Simulation summary

Compound, Space group, Case, Method, Result, experiment
tetragonal PtRh2, I4/mmm, "neutral missing Rh atom, 27-atom simulation cell", LDA, electronic density of states near the Fermi level (within about 0.4 eV) 1.498 states/eV per atom, -
trigonal BiPt2Te3, P-3m1, -, mBEEF, electronic density of states near the Fermi level (within about 0.4 eV) 0.412 states/eV per atom, -
tetragonal ZrLaGe, P4/nmm, -, r2SCAN+SOC, electronic density of states near the Fermi level (within about 0.4 eV) 1.115 states/eV per atom, -
rhombohedral Rh2BaSb, R-3m, "Ge dopant on a Sb site, 1-in-8 replacement", rev-vdW-DF2, electronic density of states near the Fermi level (within about 0.4 eV) 0.639 states/eV per atom, -
tetragonal Sn3InRh4La2, P-4m2, "neutral missing Rh atom (site 3 of 3), 30-atom simulation cell", r2SCAN, electronic density of states near the Fermi level (within about 0.4 eV) 0.669 states/eV per atom, -
nickel (Ni), -, -, LDA, electronic density of states near the Fermi level (within about 0.4 eV) 1.600 states/eV per atom; degree of spin polarisation around EF -59.12 %; maximum spin magnetic moment on a single atom 0.605 μB, "ordered moment = 0.6 μB (for Ni, reduced to saturation at 0 K)"
rhombohedral palladium monotelluride (PdTe), R-3m, "Se dopant on a Te site, 1-in-14 replacement", r2SCAN+rVV10, electronic density of states near the Fermi level (within about 0.4 eV) 0.491 states/eV per atom, -
monoclinic Ti2Hf2P5, C2/m, -, PBEsol, electronic density of states near the Fermi level (within about 0.4 eV) 0.399 states/eV per atom; excess enthalpy over a mechanical mixture of I4/m Ti4P5 and I4/m Hf4P5 24.95 meV atom⁻¹, -